Computed values

* hexagonal close-packed elemental lithium, uniaxial strain ε = +1% along [11-20]: PBE lattice constant c 5.061 Å, density 0.572 g/cm³, mean distance to the nearest neighbour 3.018 Å, shortest distance from Li to its first shell of neighbours 3.018 Å, longest distance from Li to its first shell of neighbours 3.095 Å, mean transverse strain -0.518 % [experimental value: unstrained Li (P63/mmc): a = 3.111, c = 5.093 Å (78 K, diffraction); unstrained Li (hcp, P63/mmc): density = 0.544 g/cm³ (78 K, X-ray diffraction)]
* tungsten(IV) sulfide in P63/mmc, uniaxial strain ε = +2.4% along [11-20]: PBE+D3(BJ) lattice constant c 12.09 Å, density 7.769 g/cm³, mean distance to the nearest neighbour 2.401 Å, shortest distance from W to its first shell of neighbours 2.401 Å, longest distance from W to its first shell of neighbours 2.420 Å, mean transverse strain -0.419 % [experimental value: unstrained WS2 (P63/mmc): c = 12.352 Å (synchrotron powder XRD); unstrained WS2 (tungstenite, hexagonal, P63/mmc): density = 7.5 g/cm³ (283 K)]
* Mg3Cs2N2Se in P6/mmm: PBE (remark: doubtful) lattice constant c 7.024 Å
* ordered ZrSe1.5Te0.5 in P-3m1: PBE+D3(BJ) (remark: doubtful) lattice constant c 24.72 Å
* In2SeS in R3m: PBE+D3(BJ) (remark: doubtful) lattice constant c 24.43 Å
* GaFe2InO6 in P-3m1, (10-10) biaxial strain, ε = -1.5%: PBE lattice constant c 12.01 Å, density 5.947 g/cm³, mean distance to the nearest neighbour 1.964 Å, shortest distance from Ga to its first shell of neighbours 2.096 Å, longest distance from Ga to its first shell of neighbours 2.102 Å, strain normal to the (10-10) plane -1.157 %
* gamma-titanium monoaluminide in P4/mmm, uniaxial strain ε = +1% along [100]: PBEsol lattice constant c 4.023 Å, density 3.917 g/cm³, mean distance to the nearest neighbour 2.793 Å, shortest distance from Al to its first shell of neighbours 2.793 Å, longest distance from Al to its first shell of neighbours 2.827 Å, mean transverse strain -0.273 % [experimental value: TiAl (tetragonal P4/mmm): a = 2.826, c = 4.074 Å (phase in multiphase Dy-doped Ti-Al alloy, XRD Rietveld refinement); unstrained TiAl (γ, P4/mmm): density = 3.83 g/cm³]
* NbW7 in P-4m2, uniaxial strain ε = +1.6% along [100]: PBEsol lattice constant c 5.021 Å, density 17.61 g/cm³, mean distance to the nearest neighbour 2.599 Å, shortest distance from W to its first shell of neighbours 2.510 Å, longest distance from W to its first shell of neighbours 3.131 Å, mean transverse strain -0.327 %